1. Bi2OS2 (P4/nmm), at a pressure of 8 GPa: r2SCAN+rVV10 computed band gap 0.91 eV [experimental value: Bi2OS2 (tetragonal layered, CeOBiS2 type, P4/nmm) at ambient pressure: band gap = 0.99 eV (powder, diffuse reflectance)]
2. Pb2CdMgO4 (Pmm2): sX-LDA computed band gap 1.76 eV
3. Ag3RhSc4 (P4/mmm): HSE06 computed band gap 0.00 eV
4. Al5NPAs3 (Imm2): HSE06 computed band gap 1.76 eV
5. In4SiO8 (C2/m): HSE06 computed band gap 2.79 eV
6. SnAg2MgS4 (I222): HSE06 computed band gap 2.15 eV
7. AgAu5Sb (P4/mmm), -4.5% (100) biaxial strain: PBEsol computed band gap 0.00 eV
8. Y2MgO4 (Cmce): DD-RSH-CAM computed band gap 6.94 eV
9. Al4CO4 (Cmc21), +4.5% shear strain between [010] and [100]: GW (G0W0 from r2SCAN) computed band gap 6.03 eV
10. CdK2H4 (I4/mmm): LDA computed band gap 0.77 eV
11. Rb4CuAu3O8 (Cm): WC computed band gap 0.63 eV
12. Pt4UB (P6/mmm): PBEsol computed band gap 0.00 eV
13. Sn7S2Se2Te3 (C2/m), -1.5% uniaxial strain along [100]: PBEsol computed band gap 0.00 eV
14. Ti2Au4Cd3 (P-3m1): HSE06 computed band gap 0.00 eV
15. CuHfSiAs (P4/nmm): SOGGA computed band gap 0.00 eV
16. C2Si3 (Imma), at a pressure of 4.5 GPa: r2SCAN computed band gap 0.00 eV
17. BaMoO4 (I41/amd): HSE06 computed band gap 5.54 eV [experimental value: BaMoO4 (scheelite, I41/a): optical gap = 4.5 eV (powder, ball-milled 5 h at 500 rpm, crystallite size 24 nm, UV-Vis absorption)]
18. TiNbW2Al12 (Pmmm), +0.5% uniaxial strain along [100]: HSE03 computed band gap 0.00 eV
19. diantimony trioxide (P63mc): M08-HX computed band gap 4.04 eV [experimental value: Sb2O3 (Fd-3m): optical gap = 4.0 eV (roughly, for indirect transitions, at an unstated temperature, by optical measurements)]
20. Y2GaAlN4 (C2/m): PBEsol computed band gap 1.00 eV
21. ZrSe2O6 (P-3m1), +3% (0001) biaxial strain: r2SCAN computed band gap 4.22 eV
22. Sn4Cu3Ag9 (Pm), -1.5% (010) biaxial strain: r2SCAN computed band gap 0.00 eV
23. hexagonal-diamond germanium (P63/mmc), [0001], [1-100] shear strain component = +1.5%: r2SCANh computed band gap 0.51 eV
24. copper(I) hexafluoroantimonate (R-3): PBEsol+DMFT computed band gap 0.00 eV